Simulation summary

KAuH6 [R-3m, rhombohedral]
functional: r²SCAN
average volume per atom: 13.0 Å3/atom

CaGeO3 [R-3, rhombohedral]
functional: GGA-PBE
net magnetic moment μ: 0.00 μ_B/atom

KCuZnTe2 [I-4m2]
functional: r²SCAN
average volume per atom: 27.4 Å3/atom

Li2MgFeH6 [P-3m1]
functional: r²SCAN
heat of formation: -0.31 eV/atom

GdRh6Sb4 [P-6m2]
functional: r²SCAN
K0: 167 GPa

HfNi3Au2 [Cc, monoclinic], no spin
functional: r²SCAN
average volume per atom: 14.2 Å3/atom

Cr2PSe3Br3 [Cc]
functional: GGA-PBE
calculated density: 4.29 g/cm3
decomposition energy (negative if stable): 19 meV per atom
crystal binding energy relative to isolated atoms: 3.16 eV/atom

Mn2SnSe2S2 [Cmmm]
functional: r²SCAN
net magnetic moment μ: 0.00 μ_B/atom

Co2VO5 [C2/c]
functional: HSE
average volume per atom: 11.8 Å3/atom

Li11Mn5SbO18 [Fdd2, orthorhombic], metal: Li, role: cathode
functional: r2SCAN+U
mean Li half-cell voltage on discharge to 1.5 V: 1.87 V
specific capacity for lithium down to 1.5 V: 176 mAh/g
volume change on Li uptake down to 1.5 V: 17 %

TiNbGaC [R-3m]
functional: r²SCAN
net magnetic moment μ: 0.00 μ_B/atom

BiCuP2Se6 [P-31c, trigonal]
functional: r2SCAN+rVV10
calculated density: 5.45 g/cm3
decomposition energy (negative if stable): 18 meV per atom
crystal binding energy relative to isolated atoms: 3.21 eV/atom

CsScMo2O8 [P-3m1, trigonal]
functional: r2SCAN+U
theoretical direct band gap: 4.16 eV

HfCu2Si2 [I4/mmm, tetragonal], no spin
functional: r²SCAN
heat of formation: -0.40 eV/atom

ScRhPt2 [P4/mmm, tetragonal]
functional: r²SCAN
heat of formation: -0.98 eV/atom

GaAsTe [P21, monoclinic]
functional: rev-vdW-DF2
net magnetic moment μ: 0.00 μ_B/atom

BaMoO3 [P4/mmm, tetragonal]
functional: r2SCAN+U
heat of formation: -2.62 eV/atom
experimental value: BaMoO3 (Pm-3m): formation enthalpy = -1227 kJ/mol (give or take 0.031, at 298 K, by bomb calorimetry and emf)

MgCuGe [P4/nmm, tetragonal]
functional: r²SCAN
net magnetic moment μ: 0.00 μ_B/atom

NaSr2Zn2N3 [I4/mmm, tetragonal]
functional: r²SCAN
average volume per atom: 16.1 Å3/atom

CsLuS2 [R-3m, rhombohedral]
functional: HSE
theoretical direct band gap: 3.75 eV

Lu2Co3Ir [P63/mmc, hexagonal], no spin
functional: r²SCAN
heat of formation: -0.32 eV/atom

Sr2CoIrO6 [I4/m]
functional: r²SCAN
calculated density: 7.21 g/cm3
decomposition energy (negative if stable): 7 meV per atom
crystal binding energy relative to isolated atoms: 5.21 eV/atom
total DOS at the Fermi energy: 0.31 per eV per atom

gamma-MnO2 [C2/m, monoclinic]
functional: r²SCAN
average volume per atom: 9.6 Å3/atom
experimental value: volume = 9.73 Å³/atom (diffraction)

Hf3PtN [P4/nmm, tetragonal]
functional: r²SCAN
heat of formation: -1.19 eV/atom

KBaFeH7 [P-421m, tetragonal], no spin
functional: r²SCAN
calculated density: 2.94 g/cm3
crystal binding energy relative to isolated atoms: 2.70 eV/atom

NaRa2CuO4 [I4/mmm]
functional: r²SCAN
net magnetic moment μ: 0.00 μ_B/atom

BaSnS3 [Imma]
functional: r²SCAN
heat of formation: -1.22 eV/atom

K2MgSiS4 [C2]
functional: r²SCAN
net magnetic moment μ: 0.00 μ_B/atom

Na2SrMnV2O8 [P21/c, monoclinic]
functional: r²SCAN
heat of formation: -2.63 eV/atom

KSr2Nb3O10 [Amm2, orthorhombic]
functional: r²SCAN
calculated density: 4.64 g/cm3
decomposition energy (negative if stable): 13 meV per atom
crystal binding energy relative to isolated atoms: 6.32 eV/atom

RbMgAs [P4/nmm, tetragonal]
functional: GGA-PBE
theoretical bandgap: 0.97 eV

CrSbO3 [R-3, rhombohedral]
functional: HSE
theoretical direct band gap: 4.04 eV